DFT results

compound, space group, system, functional, remark, result, experiment
MgSb2C2, P-3m1, -, GGA-PBEsol, doubtful: it relaxed to a cell whose proportions differ from the given one's by over 8%, volume 16.6 Å³/atom, -
Ga5N4P, Imm2, -, HSE, -, calculated smallest direct gap 0.635 eV, -
AgNiCaSi2, I-4m2, -, GGA-PBEsol, -, calculated band gap 0.00 eV, -
AlAg5, P4/mmm, -, r²SCAN, without LO-TO splitting, top optical phonon 243 cm-1, -
GaAl3N4, P3m1, -1.2% uniaxial strain along [0001], HSE06+BSE, -, refractive index at 589 nm with excitons 2.223, -
GaGeP, P3m1, +4.5% shear strain between [0001] and [11-20], GGA-PBEsol, -, lowest optical phonon at the zone centre (negative if imaginary) 59.45 cm⁻¹, -
ordered CaS0.5Se0.5, P-4m2, -, QSGW, -, calculated smallest direct gap 5.439 eV, -
trigonal Se, P3_121, (0001) plane strained biaxially by +3%, HSE06+D3(BJ), -, calculated smallest direct gap 2.111 eV, unstrained Se (P3221): smallest direct gap = 1.95 eV (at an unstated temperature)
TaPt, Amm2, on the lattice of MoPt, GGA-PBEsol, -, calculated band gap 0.00 eV, "unstrained TaPt (phase not stated): band gap = 0 eV (a metal, no gap)"
Nb6TiZr2, Fmmm, -, GGA-PBEsol, -, lowest optical phonon at the zone centre (negative if imaginary) 97.89 cm⁻¹, -
AlPOSe3, P1, -, OFR2, doubtful, mean electron mass 1.11 m_e, -
HfTiCu, I4mm, +3% uniaxial strain along [100], PET-OMat-S (machine-learned potential), -, volume 17.2 Å³/atom, -